Computed values

MgO in P4₂/mnm, tetragonal by DFT-r2SCAN -> density 2.722 g/cm³, mean distance to the nearest neighbour 1.948 Å, lattice constant a 5.490 Å, lattice constant c 3.263 Å, mean distance from the Mg site to its 4 nearest neighbours 1.970 Å; vs measured: MgO (Fm-3m): density = 3.581 g/cm³
HfPtS₆V in P3m1, trigonal by r2SCAN+rVV10 -> density 5.795 g/cm³, mean distance to the nearest neighbour 2.436 Å, lattice constant a 3.505 Å, lattice constant c 16.61 Å, mean distance from the V site to its 6 nearest neighbours 2.416 Å
GeIn₂S₄Sn in P2/m, monoclinic by DFT-PBEsol -> density 5.287 g/cm³, mean distance to the nearest neighbour 2.743 Å, lattice constant a 6.819 Å, lattice constant b 3.911 Å, lattice constant c 6.833 Å, β of the conventional cell 108.9 °
Cs2PdBr3Cl in Amm2 by DFT-HSE06 -> density 3.604 g/cm³, mean distance to the nearest neighbour 2.744 Å, lattice constant a 4.851 Å, lattice constant b 10.87 Å, lattice constant c 11.31 Å, mean distance from the Br site to its first shell of neighbours 2.449 Å
CsNO₂ in Cm, monoclinic by DFT-r2SCAN -> density 3.100 g/cm³, mean distance to the nearest neighbour 1.716 Å, lattice constant c 4.899 Å, β of the conventional cell 117.3 °, mean distance from the Cs site to its 7 nearest neighbours 3.167 Å; vs measured: CsNO2 (cubic, Pm-3m): density = 3.5 g/cm³
TiNb2TaC3 in R3m by DFT-r2SCAN -> density 8.738 g/cm³, mean distance to the nearest neighbour 2.183 Å, lattice constant a 3.126 Å, lattice constant c 30.37 Å, mean distance from the Ta site to its 6 nearest neighbours 2.228 Å
CaMg₅P₄ in P3̄m1, trigonal by DFT-r2SCAN -> density 2.321 g/cm³, mean distance to the nearest neighbour 2.615 Å, lattice constant a 4.182 Å, lattice constant c 13.48 Å, mean distance from the P site to its 7 nearest neighbours 2.722 Å
SrGaB2O6 in R-3 by DFT-r2SCAN -> density 4.032 g/cm³, mean distance to the nearest neighbour 1.545 Å, lattice constant a 4.857 Å, lattice constant c 16.63 Å, mean distance from the Ga site to its 6 nearest neighbours 1.973 Å
Ag₂CrS₄Ti in P2/m, monoclinic by DFT-r2SCAN (remark: doubtful) -> density 4.705 g/cm³, mean distance to the nearest neighbour 2.387 Å, lattice constant a 6.014 Å, lattice constant b 3.491 Å, lattice constant c 7.694 Å, β of the conventional cell 104.1 °
ordered Mg₀.₇₅Cd₀.₂₅O in P4/nmm, tetragonal by DFT-r2SCAN -> density 4.921 g/cm³, mean distance to the nearest neighbour 2.085 Å, lattice constant a 3.105 Å, lattice constant c 17.45 Å, mean distance from the Cd site to its 6 nearest neighbours 2.243 Å
AlCuSSe in Cm, monoclinic by DFT-r2SCAN -> density 4.161 g/cm³, mean distance to the nearest neighbour 2.274 Å, lattice constant a 6.647 Å, lattice constant b 11.50 Å, lattice constant c 6.313 Å, β of the conventional cell 90.06 °
Heusler AlCo₂Ta, -2.25% [110] uniaxial strain by DFT-r2SCAN -> density 10.53 g/cm³, mean distance to the nearest neighbour 2.533 Å, shortest distance from Co to its first shell of neighbours 2.531 Å, longest distance from Co to its first shell of neighbours 2.580 Å, mean transverse strain 0.616 %
NaSnAs in P63mc by r2SCAN+D3(BJ) -> density 4.520 g/cm³, mean distance to the nearest neighbour 2.795 Å, lattice constant a 4.010 Å, lattice constant c 11.43 Å, mean distance from the As site to its 3 nearest neighbours 2.691 Å; vs measured: a = 4.015, c = 11.766 Å (single crystal, 300 K, single-crystal X-ray diffraction)
C15 NbCr2 in Fd-3m, +1.5% biaxial strain in the (001) plane by DFT-r2SCAN -> density 7.849 g/cm³, mean distance to the nearest neighbour 2.566 Å, shortest distance from Cr to its first shell of neighbours 2.437 Å, longest distance from Cr to its first shell of neighbours 2.481 Å, strain normal to the (001) plane -2.127 %; vs measured: unstrained NbCr2 (Fd-3m): density = 7.7 g/cm³
Al₂As₄BGa in R3m, rhombohedral by DFT-r2SCAN -> density 4.373 g/cm³, mean distance to the nearest neighbour 2.313 Å, lattice constant a 3.864 Å, lattice constant c 38.24 Å, mean distance from the As site to its first shell of neighbours 2.369 Å
Ge₂LuO₇Y in C2, monoclinic by DFT-r2SCAN -> density 5.706 g/cm³, mean distance to the nearest neighbour 1.833 Å, lattice constant a 6.940 Å, lattice constant b 9.047 Å, lattice constant c 4.941 Å, β of the conventional cell 102.1 °
Ge₂Mg₂N₃P in C2, monoclinic by DFT-r2SCAN -> density 4.025 g/cm³, mean distance to the nearest neighbour 1.983 Å, lattice constant a 9.933 Å, lattice constant b 4.973 Å, lattice constant c 5.053 Å, β of the conventional cell 118.1 °
GeBr4 in I-42m by HSE06+D3 -> density 3.341 g/cm³, mean distance to the nearest neighbour 2.277 Å, lattice constant a 5.987 Å, lattice constant c 10.88 Å, mean distance from the Ge site to its 4 nearest neighbours 2.277 Å
HfS₄Sn in Pnc2, orthorhombic by DFT-r2SCAN -> density 5.301 g/cm³, mean distance to the nearest neighbour 2.520 Å, lattice constant a 6.359 Å, lattice constant b 5.815 Å, lattice constant c 7.208 Å, mean distance from Sn to its 6 nearest neighbours 2.569 Å
Cd₄PbSe₃Te₂ in Cm, monoclinic by DFT-r2SCAN -> density 5.829 g/cm³, mean distance to the nearest neighbour 2.716 Å, lattice constant a 22.58 Å, lattice constant b 4.528 Å, lattice constant c 6.534 Å, β of the conventional cell 101.5 °
Ba₈Ge₃O₁₆Si in Pm, monoclinic by DFT-HSE06 -> density 5.659 g/cm³, mean distance to the nearest neighbour 1.978 Å, lattice constant a 7.559 Å, lattice constant b 5.910 Å, lattice constant c 10.51 Å, β of the conventional cell 90.11 °
Mo6CuAg in Pm-3 by DFT-r2SCAN -> density 10.18 g/cm³, mean distance to the nearest neighbour 2.487 Å, lattice constant a 4.958 Å, mean distance from the Cu site to its 12 nearest neighbours 2.752 Å
F₄Gd₃O₄Y in Cm, monoclinic by DFT-PBEsol -> density 7.236 g/cm³, mean distance to the nearest neighbour 2.322 Å, lattice constant a 12.91 Å, lattice constant b 3.820 Å, lattice constant c 6.616 Å, β of the conventional cell 99.82 °
CSn₃ in R3̄m, rhombohedral by DFT-PBEsol -> density 6.811 g/cm³, mean distance to the nearest neighbour 2.398 Å, lattice constant a 3.467 Å, lattice constant c 51.72 Å, mean distance from the Sn site to its first shell of neighbours 2.708 Å
HfPt4S10 in C2/m by r2SCAN+rVV10 -> density 7.080 g/cm³, mean distance to the nearest neighbour 2.404 Å, lattice constant a 21.07 Å, lattice constant b 3.562 Å, lattice constant c 8.314 Å, β of the conventional cell 105.9 °
BaCu₃Pd₂ in P6/mmm, hexagonal by DFT-r2SCAN -> density 8.473 g/cm³, mean distance to the nearest neighbour 2.693 Å, lattice constant a 5.417 Å, lattice constant c 4.171 Å, mean distance from the Pd site to its 6 nearest neighbours 2.607 Å
purple plague (AuAl2) in Fm-3m, +2.4% biaxial strain in the (001) plane by DFT-r2SCAN -> density 7.529 g/cm³, mean distance to the nearest neighbour 2.621 Å, shortest distance from Al to its first shell of neighbours 2.621 Å, longest distance from Al to its first shell of neighbours 2.621 Å, strain normal to the (001) plane -2.764 %; vs measured: unstrained AuAl2 (C1, Fm-3m): density = 7.5 g/cm³
HfNbZn₂ in Fm3̄m, cubic by DFT-r2SCAN -> density 9.941 g/cm³, mean distance to the nearest neighbour 2.794 Å, lattice constant a 6.453 Å, mean distance from the Nb site to its 8 nearest neighbours 2.794 Å
MgPb₄SeTe₄ in C2/m, monoclinic by DFT-HSE06 -> density 7.541 g/cm³, mean distance to the nearest neighbour 3.060 Å, lattice constant a 14.87 Å, lattice constant b 4.474 Å, lattice constant c 10.98 Å, β of the conventional cell 119.6 °
IrMoV₂ in Fm3̄m, cubic by DFT-r2SCAN -> density 11.66 g/cm³, mean distance to the nearest neighbour 2.623 Å, lattice constant a 6.057 Å, mean distance from the Ir site to its 8 nearest neighbours 2.623 Å
CdSSe₂TeZn₃ in Amm2, orthorhombic by DFT-HSE06 -> density 5.161 g/cm³, mean distance to the nearest neighbour 2.493 Å, lattice constant a 4.125 Å, lattice constant b 8.321 Å, lattice constant c 11.74 Å, mean distance from S to its 4 nearest neighbours 2.455 Å
GdCo2Si2 in I4/mmm by DFT-PBEsol -> density 7.664 g/cm³, mean distance to the nearest neighbour 2.400 Å, lattice constant a 3.839 Å, lattice constant c 9.740 Å, mean distance from the Co site to its 4 nearest neighbours 2.252 Å; vs measured: a = 3.911, c = 9.803 Å (tetragonal ThCr2Si2 type, powder X-ray diffraction)